| compound | space group | case | functional | remark | result | experiment |
|---|---|---|---|---|---|---|
| Si2GeO6 | Ima2 | - | DFT (PBEsol) | doubtful | hole mass (harmonic mean over directions) 4.920 m_e | - |
| Ge2Rh4Zn | P4/mmm | neutral Zn vacancy defect (VZn), 28-atom cell | r2SCAN meta-GGA | - | density of states within about 0.4 eV of the Fermi level 0.427 states/eV per atom | - |
| AlCu3Pt4 | C2/m | - | r2SCAN meta-GGA | - | shortest distance between two atoms 2.613 Å | - |
| orthorhombic CuGeO3 | Pmma | - | HSEsol | not the ground state | computed widest gap near the Fermi level 3.205 eV; computed gap between filled and empty levels 3.205 eV; largest spin moment on one atom 0.743 μB | optical gap = 3.5 eV (roughly, at an unstated temperature, from the absorption edge) |
| HfO8SrV2 | P-1 | neutral O vacancy defect (Va_O) (site 2 of 3), 36-atom cell | DFT (PBEsol) | doubtful: two programs disagree under PBEsol | net spin moment of the cell 2 μB; largest spin moment on one atom 1.120 μB | - |
| Y4AsPSe2 | P2/m | neutral Se-on-As antisite, 32-atom cell, from the pure elements | rev-vdW-DF2 | doubtful: it includes the strain energy of another functional's geometry | formation energy -0.40 eV | - |
| Ag2ZnAsSe4 | I-4 | - | HSE06 hybrid DFT | - | density of states within about 0.4 eV of the Fermi level 0.287 states/eV per atom | - |
| AcBi2Li2Rb | P-3m1 | (11-20) facet, 4.9 Å film | HSE06 hybrid DFT | - | surface energy 0.48 J/m2 | - |
| B2Co5Si | Fmmm | neutral B vacancy defect (VB), 32-atom cell, from the pure elements | PET-OMat-S (machine-learned potential) | - | formation energy 1.29 eV | - |
| As3GeNi4Y2 | P-4m2 | neutral Ni vacancy defect (VNi) (site 1 of 3), 30-atom cell | DFT (PBEsol) | - | density of states within about 0.4 eV of the Fermi level 0.481 states/eV per atom | - |
| F6In2Zr | C2/m | - | HISS | doubtful: it relaxed to a cell whose proportions differ from the given one's by over 8% | computed widest gap near the Fermi level 4.043 eV; computed gap between filled and empty levels 4.043 eV | - |
| BaLaSi2 | Cmcm | - | DFT (PBEsol) | - | density of states within about 0.2 eV of the Fermi level 0.704 states/eV per atom | - |
| Mn2Ni5Pt3 | P4/mmm | Pd-for-Ni substitution (PdNi) (site 2 of 3), 10% Pd | DFT (PBEsol) | - | lattice constant a 2.693 Å; lattice constant c 17.35 Å; mean distance from the doped site to its 12 nearest neighbours 2.670 Å; change in volume per atom 2.032 % | - |
| Cu2Sr2Zn | Immm | - | DFT (PBEsol) | - | computed band gap 0.00 eV | - |
| Cd2Hg2S3Se3Zn2 | Cm | - | WC | doubtful: the gap is so narrow that the bands may be inverted | mean electron effective mass 0.03 m_e | - |
| cadmium sulfide | Pmmn | (010) facet, 6.4 Å film | TASK | - | electron affinity 3.08 eV | CdS (P63mc): electron affinity = 4.5 eV |
| AsCaFRu | P4/nmm | (100) facet, 6.0 Å film | rev-vdW-DF2 | - | density of states within about 0.2 eV of the Fermi level 0.571 states/eV per atom | - |
| CuInLa | P-62m | - | DFT (PBEsol) | - | elastic constant C33 100.7 GPa; elastic constant C44 45.52 GPa; Poisson's ratio (Hill average) 0.324; longitudinal speed of sound in a polycrystal 3.675 km/s; transverse speed of sound in a polycrystal 1.874 km/s; elastic Debye temperature 221.2 K | - |
| Zn4SiGeSe8 | I-4 | - | r2SCAN meta-GGA | - | formation energy -0.54 eV/atom | - |
| ordered Rb0.5K2.5As | P3m1 | - | HSEsol | doubtful | hole mass (harmonic mean over directions) 1.737 m_e | - |
| ordered PtS1.5Se0.5 | Cm | - | r²SCAN+D3(BJ) | - | volume 19.2 Å³/atom | - |
| Cu5IrZr6 | Cmmm | (010) facet, 20.4 Å film | r2SCAN meta-GGA | - | density of states within about 0.2 eV of the Fermi level 0.975 states/eV per atom | - |
| Ge2MnVZr2 | P-4m2 | (001) facet, 7.1 Å film | DFT (PBEsol) | - | density of states within about 0.2 eV of the Fermi level 1.061 states/eV per atom; spin polarisation near the Fermi level -6.04 %; largest spin moment on one atom 1.812 μB | - |
| Os2PuSi2 | I4/mmm | (100) facet, 4.1 Å film | r2SCAN meta-GGA | doubtful | work function 4.43 eV | - |